Simulation summary

We ran rev-vdW-DF2 on CdI2-type germanium(II) iodide [P-3m1] and found that its cell volume per atom is 35.7 Å³/atom. Measurements on GeI2 (P-6m2) find a volume of 32.94 Å³/atom (diffraction).

When B2 ZrRu [Pm-3m] is calculated with r2SCAN+rVV10, the cell volume per atom is 17.2 Å³/atom. Experimentally, it has a volume of 17.21 Å³/atom (diffraction).

We ran r2SCAN+D4 on Co3S4 [Fd-3m] and found that its cell volume per atom is 14.9 Å³/atom. Experimentally, it has a volume of 14.84 Å³/atom (diffraction).

When Zn3In2S6 [P3m1] is calculated with HSE06+D3, the cell volume per atom is 20.9 Å³/atom. Measurements on it find a volume of 22.29 Å³/atom (diffraction).